Calculated properties

Co2SiO4 (Pnma)
functional: r²SCAN+U
computed E_g (direct): 3.05 eV

orthorhombic PbCsI2Br (#62)
functional: PBE0
computed E_g (direct): 3.08 eV

tetragonal Sn3NaK3Se8 (#125), structure relaxed with r2SCAN+rVV10
functional: G0W0 from r²SCAN, plus r²SCAN's shift by spin-orbit coupling
computed E_g (direct): 2.87 eV

orthorhombic Ga2Na2GeS6 (#43), structure from r2SCAN relaxation
functional: B3LYP
computed E_g (direct): 4.11 eV
lab value: band gap 3.1 eV

Sr2ZnSn2OS6 (P-421m), on the r2SCAN structure
functional: mBJ
computed E_g (direct): 3.07 eV
lab value: band gap 3.52 eV (tetragonal)

monoclinic Pr2Te4O11 (#15)
functional: r²SCAN, corrected for spin-orbit coupling
remark: 4f levels left out
computed E_g (direct): 4.01 eV

NaCl-type BaS
functional: vdW-DF2
computed E_g (direct): 2.41 eV
lab value: smallest direct gap 3.94 eV (NaCl structure, 2 K, at X)

hexagonal Ga3Ce3Ge2O10S3 (#190), structure from r2SCAN relaxation
functional: B3LYP
computed E_g (direct): 3.30 eV

cubic SrF2, structure from r2SCAN relaxation
functional: HSE06 with spin-orbit coupling
computed E_g (direct): 9.09 eV

hexagonal RbScSe2O6 (#186)
functional: AM05
computed E_g (direct): 4.28 eV
lab value: optical gap 4.9 eV (298 K, UV-vis diffuse reflectance)

Cr2SiO4 (Fddd)
functional: rev-vdW-DF2
computed E_g (direct): 1.74 eV

YAG (Al5Y3O12)
functional: r²SCAN+rVV10
computed E_g (direct): 5.06 eV
lab value: band gap 6.5 eV (garnet, 298 K)

cubic spinel Ga2ZnO4, structure from r2SCAN relaxation
functional: HSE06 with spin-orbit coupling
computed E_g (direct): 4.60 eV

rutile TiO2, structure from r2SCAN relaxation
functional: B3LYP
computed E_g (direct): 3.66 eV
lab value: smallest direct gap 3.2 eV (rutile)

orthorhombic W2BiSmO9 (#62)
functional: r²SCAN, corrected for spin-orbit coupling
remark: 4f levels left out
computed E_g (direct): 3.46 eV

GaN
functional: OFR2
computed E_g (direct): 1.80 eV
lab value: band gap 3.39 eV (bulk)

trigonal MnI2 (#164), structure optimized with r2SCAN+rVV10+U
functional: LC-ωPBE
computed E_g (direct): 8.43 eV
lab value: MnI2 (P-3m1): band gap 4.4 eV (film, 1 layer, scanning tunnelling microscopy and spectroscopy)

tetragonal TiAg2Cs2S4 (#132)
functional: DFT (r2SCAN)
computed E_g (direct): 2.10 eV

delta-Er2S3 (#11)
functional: PBE0
remark: 4f levels left out
computed E_g (direct): 3.01 eV
lab value: band gap 2.58 eV (monoclinic, single crystal)

trigonal Te
functional: r²SCANh
computed E_g (direct): 1.20 eV
lab value: band gap 0.34 eV (hexagonal)

8H hexagonal perovskite Ta3Ba4LiO12
functional: HSE06, corrected for spin-orbit coupling
computed E_g (direct): 4.66 eV

orthorhombic GaTb4SbS9 (#41), structure from r2SCAN relaxation
functional: G0W0 from HSE06
remark: 4f levels left out
computed E_g (direct): 3.71 eV
lab value: band gap 2.44 eV (orthorhombic)

cubic CaRbF3 (#221)
functional: BEEF-vdW
computed E_g (direct): 6.76 eV
lab value: band gap 10.9 eV

monoclinic SnTl2S3 (#12), structure relaxed with r2SCAN+rVV10
functional: LC-ωPBE
computed E_g (direct): 5.82 eV
lab value: band gap 1.44 eV (monoclinic)